Computed values

## LaPt2Si2 (space group I4/mmm), on the lattice of LuPt2Si2
PBEsol results
near-Fermi-level density of states (DOS, window half-width ≈ 0.2 eV): 0.615 states/eV per atom

## BaFe₂OS₂ (space group Pmmn)
PBEsol results
unit-cell parameter a: 3.863 Å
lattice constant b: 9.447 Å
c-axis lattice parameter: 6.469 Å
ρ: 4.630 g/cm^3
mean distance to the closest neighbouring atom: 2.149 Å
observed: a = 4.004, b = 9.573, c = 6.476 Å (293 K, neutron powder diffraction, on the paper's own axes)

## SnSiO₄ (space group P2)
PBE results
cell volume per atom: 15.8 Å^3/atom

## HfSnS₄ (space group Cmmm), -1.5% [100] uniaxial strain
rev-vdW-DF2 results
near-Fermi-level density of states (DOS, window half-width ≈ 0.2 eV): 0.078 states/eV per atom

## Nb₂Se₃Te (space group P3m1)
LDA results
near-Fermi-level density of states (DOS, window half-width ≈ 0.4 eV): 0.634 states/eV per atom

## quartz (silicon dioxide) (space group P3₂21)
Vashishta (force field) results
K_0: 38 GPa
observed: bulk modulus = 37.7 GPa (alpha-quartz, single crystal, 298 K, adiabatic, ultrasonic interferometry)

## TaSbO₅ (space group I4mm)
PBE results
cell volume per atom: 18.8 Å^3/atom

## TiTaW₂Co₁₂ (space group Amm2), biaxially strained by +1.5% in the (001) plane
PBEsol results
near-Fermi-level density of states (DOS, window half-width ≈ 0.4 eV): 1.003 states/eV per atom
average in-plane stress (σ_xx + σ_yy)/2 (tensile > 0): 8.255 GPa